When a sheet of VTeSe (two layers, turned 180°, Se over a hollow) is calculated with vdW-DF (remark: doubtful), the work function is 4.81 eV.

When PbSnSeTe in P4/mmm is calculated with DFT-LDA, the average volume per atom is 29.0 Å³ per atom.

When CuSrBaO2Br in R-3m, No. 166 (2/2 superlattice) is calculated with DFT-LDA, the average volume per atom is 22.7 Å³ per atom.

We ran MACE-MPA-0 (machine-learned potential) on a two-dimensional crystal of GeSb2STe3 (remark: doubtful: it includes the strain energy of another functional's geometry) and found that its formation energy is -0.15 eV/atom.

When silver tantalate in R-3c, No. 167 is calculated with DFT (PBEsol), the calculated band gap is 1.77 eV.

We ran DFT (PBEsol) on hcp aluminum in P6_3/mmc, No. 194 and found that its average volume per atom is 16.3 Å³ per atom. In the lab, Al (Fm-3m) shows a volume of 16.60 Å³/atom (diffraction).

We ran r2SCAN meta-GGA on BaLi2Si in Pmmn, No. 59 (remark: doubtful: it includes the strain energy of another functional's geometry) and found that its formation energy is -0.33 eV/atom.

We ran HSEsol on a two-dimensional crystal of ordered In0.5Ga0.5Se (bilayer, one layer rotated by 180°, Se directly above In) (remark: doubtful) and found that its conduction band minimum below the vacuum level is 4.47 eV.

We ran DFT (PBE) on ordered Ta0.5Nb0.5Ga3 in Cmmm, No. 65 (1/1 superlattice) and found that its average DOS within approximately ±0.4 eV of the Fermi level is 0.234 states/eV per atom.

When a two-dimensional crystal of molybdenum diselenide (bilayer, parallel stacking, Se above a hollow site) is calculated with PBE+SOC (remark: doubtful), the E_vac − E_VBM is 4.97 eV.

We ran DFT (PBEsol) on NiPtCoFe in Pmmm, No. 47 and found that its calculated band gap is 0.00 eV.

When a sheet of InGaSSe (two layers, turned 180°, S over Se) is calculated with PBE+D3(BJ), the interlayer binding energy of the bilayer is 0.189 J/m².

When AuNaO in Cmme, No. 67 is calculated with DFT (PBEsol), the electron effective mass is 0.89 mₑ.

When a sheet of In2SeS (two layers, turned 180°, Se over In) is calculated with PET-MAD-S 1.6+D3(BJ) (machine-learned potential), the interlayer binding energy of the bilayer is 0.299 J/m².

We ran WC on FePdNiPt in P4/mmm (1 + 1 superlattice) and found that its magnetic moment per atom is 1.14 μB per atom.

When yttrium niobate in P2_1, No. 4 is calculated with MACE-MPA-0 (machine-learned potential), the formation energy is -3.17 eV/atom.

We ran r2SCAN+D3(BJ) on a two-dimensional crystal of BiSbSe2Te (bilayer, parallel stacking, Se over Te) and found that its interlayer binding energy of the bilayer is 0.322 J/m².

When NaLiMgGeO4 in C2/m (2 + 2 superlattice) is calculated with DFT (PBEsol), the D_calc is 4.070 g/cm3, the mean distance to the closest neighbouring atom is 1.988 Å, the unit-cell edge length a is 10.48 Å, the lattice parameter b is 2.953 Å, the c-axis lattice parameter is 10.29 Å and the interaxial angle β in the conventional cell is 102.0 °.

We ran DFT-LDA on a sheet of InSe (two layers, parallel, Se over a hollow) and found that its E_vac − E_VBM is 5.70 eV.

We ran GFN1-xTB (tight binding) on ordered Si0.5Ge0.5C3 in P-4m2, No. 115 (1/1 superlattice) and found that its bulk modulus B_0 is 303 GPa.

We ran r2SCAN meta-GGA on In4AsPSb2 in Pc (2 + 2 superlattice) and found that its average volume per atom is 31.1 Å³ per atom.

When TaVCN in P3m1 is calculated with revPBE, the average DOS within approximately ±0.4 eV of the Fermi level is 0.610 states/eV per atom.

We ran DFT (PBEsol) on NiCoPd2Ge2Si2 in Pm, No. 6 (1/1 superlattice) and found that its mean interatomic distance between nickel and its 10 nearest neighbouring atoms is 2.605 Å and its mean interatomic distance between cobalt and its 10 nearest neighbouring atoms is 2.580 Å.

We ran GFN1-xTB (tight binding) on ordered Ga0.5Al0.5P in R3m, No. 160 and found that its average volume per atom is 21.9 Å³ per atom.

When ordered W0.5Mo0.5SeS in P-6m2, No. 187 (2/2 superlattice) is calculated with PBE+D3(BJ) (remark: doubtful), the static k value is 13.5.

When MoTa in Pm-3m, No. 221 (1/1 superlattice) is calculated with DFT (PBE), the average DOS within approximately ±0.4 eV of the Fermi level is 0.715 states/eV per atom, the direction-averaged ω_p is 8.143 eV and the ρ_0λ averaged over transport directions is 6.716 10⁻¹⁶ Ω m².

We ran DFT (PBEsol) on InCuCo in P3m1, No. 156 and found that its average DOS within approximately ±0.4 eV of the Fermi level is 1.011 states/eV per atom, its electron spin polarization in an energy window around E_F is -60.63 % and its largest on-site spin moment is 1.479 μB.

We ran r2SCAN+SOC on ordered ThNBr0.5Cl0.5 in P4mm, No. 99 (1/1 superlattice) and found that its harmonic mean of the directional hole effective masses is 1.139 mₑ.

When NiCoFe2Mn2 in P4mm, No. 99 (1/1 superlattice) is calculated with DFT (PBEsol), the average volume per atom is 11.0 Å³ per atom.

We ran PET-OMAD-S (machine-learned potential) on Zr2PdPtSi4 in Pm (2 + 2 superlattice) and found that its formation energy is -0.77 eV/atom.

We ran DFT (PBEsol) on ordered Hf1.5Zr1.5O in P321, No. 150 (1/1 superlattice) and found that its formation energy is -1.48 eV/atom.

When W2FeMnSi4 in Pmm2, No. 25 (1/1 superlattice) is calculated with MACE-MPA-0 (machine-learned potential), the formation energy is -0.10 eV/atom.